DFT results

We ran DFT-PBE on γ-MoC (remark: without LO-TO splitting) and found that its highest zone-center phonon frequency is 594 cm⁻¹.
When rhombohedral Ga3In2N5 (R3m) is calculated with DFT-PBEsol, the calculated band gap is 0.18 eV. Experimentally, Ga3In2N5 (alloy, P63mc) has a band gap of 2.05 eV (film, optical transmission).
When a sheet of GeSc2S2Te2 (+1% biaxial strain in its plane) is calculated with DFT-PBEsol (remark: doubtful), the work function is 5.37 eV.
We ran PET-OMAD-S+D3(BJ) (machine-learned potential) on Cd3SeTe2 (P3m1) and found that its formation energy is -0.33 eV per atom.
We ran revPBE on monoclinic AgW4Ta3 (Pm) and found that its density of states within about 0.2 eV of the Fermi level is 0.717 states/eV per atom.
When B20 AlPt (P2_13) (at 8 gigapascals) is calculated with LAK, the volume is 14.2 Å³ per atom.
We ran MACE-MPA-0 (machine-learned potential) on tetragonal RuZrSr2O6 (P4/mmm) (remark: not the ground state) and found that its volume is 13.8 Å³ per atom.
We ran DFT-PBE on RuO2 (P42/mnm) (at 3 GPa) and found that its density of states within about 0.2 eV of the Fermi level is 0.579 states/eV per atom.
When a sheet of NbTaPdTe6 is calculated with DFT-PBEsol, the work function is 4.64 eV.
We ran SevenNet-l3i5+D3(BJ) (machine-learned potential) on monoclinic In4Se3S (Pm) and found that its shear modulus (Hill average) is 12.22 GPa, its Young's modulus (Hill average) is 32.23 GPa and its Poisson's ratio (Hill average) is 0.318.
We ran GFN1-xTB (tight binding) on WMoS4 (P-6m2) (+2% biaxial strain in the (0001) plane, other dimensions held) (remark: doubtful: it relaxed to a cell whose proportions differ from the given one's by over 8%; without LO-TO splitting) and found that its highest zone-center phonon frequency is 430 cm⁻¹.
When tetragonal TiNaAs (P4/nmm) is calculated with DFT-PBEsol, the elastic constant C33 is 57.98 GPa, the elastic constant C44 is 19.86 GPa, the Poisson's ratio (Hill average) is 0.310, the longitudinal speed of sound in a polycrystal is 4.268 km/s, the transverse speed of sound in a polycrystal is 2.241 km/s and the elastic Debye temperature is 272.1 K.
When antifluorite SnK2Cl6 is calculated with HSE06@PBE, the calculated band gap is 3.73 eV.
When NiAs-type MoN is calculated with optB88-vdW, the density of states within about 0.2 eV of the Fermi level is 0.853 states/eV per atom and the mean Fermi velocity is 3.469 10⁵ m/s.
When In2AsP (P3m1) (-1% biaxial strain in the (0001) plane) is calculated with GFN1-xTB (tight binding), the energy relative to the unstrained cell is 1.842 meV/atom and the mean in-plane stress, positive in tension is -1.094 GPa.
When tetragonal Nb2O5 (I4/mmm) is calculated with DFT-PBEsol, the calculated smallest direct gap is 0.988 eV. Measurements on Nb2O5 (orthorhombic T-phase, Pbam) find a band gap of 3.42 eV (powder, UV-vis spectroscopy).
We ran PBE+D3(BJ) on rhombohedral Ga2B3N4As (R3m) and found that its density is 5.314 g/cm³, its mean distance to the nearest neighbour is 1.717 Å, its lattice constant a is 2.719 Å, its lattice constant c is 44.34 Å and its mean distance from the As site to its first shell of neighbours is 2.448 Å.
We ran DFT-PBE on cubic Zn3V (Pm-3m) and found that its volume is 14.0 Å³ per atom. In the lab, it shows a volume of 14.24 Å³/atom (diffraction).
We ran DFT (LDA) on inverse perovskite SnCa3O ([001]–[110] shear strain: +1.2%) and found that its energy relative to the unstrained cell is 0.540 meV/atom and its shear stress is 0.694 GPa.
We ran r2SCAN+rVV10 on orthorhombic MoWSn2S8 (Pmm2) and found that its calculated band gap is 0.00 eV.
When orthorhombic SnKI2Br (Amm2) is calculated with LAK, the calculated band gap is 0.78 eV.
When monoclinic Ni3PdRu4Si4 (Pm) (ε_[010] = +0.5%, uniaxial) is calculated with DFT (r2SCAN), the longest distance from Ru to its first shell of neighbours is 2.932 Å and the mean transverse strain is -0.171 %.
We ran DFT-PBEsol on tetragonal HfO2 ([001]–[100] shear strain: +1.5%) and found that its static dielectric constant is 59.4. Experiment gives HfO2 (phase not stated) a static permittivity of 25 (gate dielectric).
We ran DFT-PBE on ZrMoSiGe (Pmmm) (at 6 GPa) and found that its density of states within about 0.2 eV of the Fermi level is 0.553 states/eV per atom and its mean Fermi velocity is 5.452 10⁵ m/s.